Calculated properties

DFT-LDA run on MnFe in Pm-3m finished: magnetic moment per atom = 1.43 μ_B/atom
vdW-DF-cx run on Ba2FeTaO6 in P4/mmm, -1% (001) biaxial strain (remark: not the ground state) finished: magnetic moment per atom = 0.41 μ_B/atom
DFT (PBE) run on beta-MnO2 in P42/mnm (remark: not the ground state) finished: magnetic moment per atom = 1.00 μ_B/atom
mBJ run on cubic Sr2NiWO6 in Fm-3m finished: magnetic moment per atom = 0.20 μ_B/atom
DFT (PBEsol) run on FeCo2Pd in P4mm finished: magnetic moment per atom = 1.63 μ_B/atom
BLYP run on La2FeAlO6 in P4/mmm, at a pressure of 20 GPa (remark: doubtful) finished: magnetic moment per atom = 0.16 μ_B/atom
DFT (r2SCAN) run on La4AgVO8 in Cmmm finished: magnetic moment per atom = 0.00 μ_B/atom
DFT (PBE) run on HfTi2VN4 in P2/m finished: magnetic moment per atom = 0.11 μ_B/atom
DFT (PBE) run on MnPdNi6 in P4/mmm finished: magnetic moment per atom = 0.91 μ_B/atom
vdW-DF-C09 run on FeCoB2 in P21/m, +2.4% biaxial strain in the (010) plane finished: magnetic moment per atom = 0.00 μ_B/atom
vdW-DF-cx run on AlBi2FeO6 in C2/m finished: magnetic moment per atom = 0.23 μ_B/atom
r2SCAN+rVV10 run on Co3PtTe4 in P2/m finished: magnetic moment per atom = 0.46 μ_B/atom
optB86b-vdW run on HfNb2VO8 in Cmmm finished: magnetic moment per atom = 0.23 μ_B/atom
DFT (PBE) run on α-FeSO4 in Cmcm finished: magnetic moment per atom = 0.67 μ_B/atom
DFT (PBE) run on La2NiSnO6 in P21/c, +0.5% biaxial strain in the (001) plane finished: magnetic moment per atom = 0.20 μ_B/atom
rVV10 run on Ti3ReS7Te in P3m1 finished: magnetic moment per atom = 0.02 μ_B/atom
DFT (r2SCAN) run on LaCrGe3 in P6_3/mmc, -3% strain applied along the [11-20] axis finished: magnetic moment per atom = 0.37 μ_B/atom; vs expt.: unstrained LaCrGe3 (hexagonal, P63/mmc): saturation moment per atom 0.25 μB
DFT (PBEsol) run on CoPt2Al in P3m1, at a pressure of 10 GPa finished: magnetic moment per atom = 0.31 μ_B/atom
DFT (r2SCAN) run on ScAu2FeO4 in C2/m, +0.5% (001) biaxial strain finished: magnetic moment per atom = 0.00 μ_B/atom
DFT (PBEsol) run on Cs2NaCoF6 in Fm-3m, -1% strain applied along the [111] axis finished: magnetic moment per atom = 0.40 μ_B/atom
DFT (r2SCAN) run on Fe3Ni3C2 in C2 finished: magnetic moment per atom = 0.94 μ_B/atom
rVV10 run on NiPS3 in C2/m, +0.75% (001) biaxial strain finished: magnetic moment per atom = 0.00 μ_B/atom
DFT (PBE) run on CuZn2O3 in P3m1, P3m1 order with 33% unlike pairs finished: magnetic moment per atom = 0.02 μ_B/atom
DFT (PBE) run on MnCoNi2 in C2/m finished: magnetic moment per atom = 1.48 μ_B/atom
DFT-LDA run on FeCoPtNi in Pmmm finished: magnetic moment per atom = 1.33 μ_B/atom; vs expt.: Fe0.25Co0.25Ni0.25Pt0.25 (alloy, Fm-3m): saturation moment per atom 1.456 μB (50 K, isothermal magnetization curve)
DFT (PBE) run on Na2Mg2NiGa in Fmmm finished: magnetic moment per atom = 0.00 μ_B/atom
DFT (r2SCAN) run on PbRuO3 in Pm-3m, at a pressure of 7.5 GPa finished: magnetic moment per atom = 0.41 μ_B/atom
DFT (PBE) run on tetragonal SrRuO3 in I4/mcm, -1% (001) biaxial strain finished: magnetic moment per atom = 0.38 μ_B/atom; vs expt.: unstrained SrRuO3 (orthorhombic perovskite, Pnma): saturation moment per atom 0.28 μB
hybrid DFT (HSE06) run on K2OsCl5Br in I4mm finished: magnetic moment per atom = 0.22 μ_B/atom
DFT (PBEsol) run on NiO in R-3m, -2.4% strain applied along the [0001] axis finished: magnetic moment per atom = 0.00 μ_B/atom
PBE+U run on CdMnO2 in C2/m, +1.6% strain applied along the [100] axis finished: magnetic moment per atom = 0.00 μ_B/atom
DFT-LDA run on Mn6SnGe in P4/mmm, +0.5% strain applied along the [100] axis (remark: not the ground state) finished: magnetic moment per atom = 1.82 μ_B/atom